Simulation summary

Within r2SCAN, MnIr4AlB2 (#166) is found to have a mass per unit volume of 14.70 g/cc, an E_compound − E_competing phases of 116 meV per atom, an E_coh of 6.40 eV per atom and a Fermi-level density of states of 0.33 per eV per atom.
Within r²SCAN+rVV10, Ag2CdGeTe4 (P-42m) is found to have a calculated band gap of 0.0 eV.
ZnWN2 (#194) was studied in r2SCAN, where its ΔH_f equals -0.4 eV per atom.
Within r2SCAN, RuSi2O6 (#4) is found to have a magnetization M of 0.0 Bohr magnetons per atom.
Mn2CoPd2 (#139) was studied in r2SCAN, where its mass per unit volume equals 9.18 g/cc, its E_compound − E_competing phases equals 165 meV per atom, its E_coh equals 4.15 eV per atom and its Fermi-level density of states equals 0.46 per eV per atom.
In the lab, FePt (L1_0 tetragonal, P4/mmm) shows a bulk modulus of 231 GPa (300 K, high-pressure synchrotron powder XRD). Within r2SCAN, FePt (#74) is found to have an incompressibility of 219 GPa.
Within HSE06, Cs2Na2Tc2O3(PO4)2 (P-1) is found to have a highest magnetic moment on any atom of 1.52 Bohr magnetons, a net magnetization of 0.00 T and a lowest energy among non-FM spin configurations, referenced to FM of -182 meV per magnetic atom.
Within r2SCAN, BaAlO2(O2) (#1) is found to have a volume of 16 Å^3/atom.
Within r²SCAN, Reuss's bound at 300 K, Lu2Cr7N9 (#148) is found to have a B_R (300 K, r2SCAN) of 232.7 GPa.
Ta5F (C2/m) (no spin) was studied in r2SCAN, where its ΔH_f equals -0.6 eV per atom.
Within r2SCAN, Ga3AlO6 (#11) is found to have a volume of 10 Å^3/atom.
K2Li2Ti3Te6 (R-3m) (double counting: fixed, bands: r2scan, kelvin: 600) was studied in r²SCAN+DMFT at 600 K with a fixed double counting, where its DMFT magnetic-ion character of the band-edge states (lesser of the two edge values, 0 if there is no gap or a broad band defines it) equals 0.00 %.
Within HSE06, KBe4P3 (#215) is found to have a calculated band gap of 0.0 eV.
PoBr3 (#2) was studied in r²SCAN+rVV10, where its ΔH_f equals -0.5 eV per atom.
Within r2SCAN, Pd2Si (#189) is found to have an incompressibility of 192 GPa.
Ga7B3 (#12) was studied in r2SCAN, where its mass per unit volume equals 5.19 g/cc, its E_compound − E_competing phases equals 95 meV per atom, its E_coh equals 3.75 eV per atom and its Fermi-level density of states equals 0.17 per eV per atom.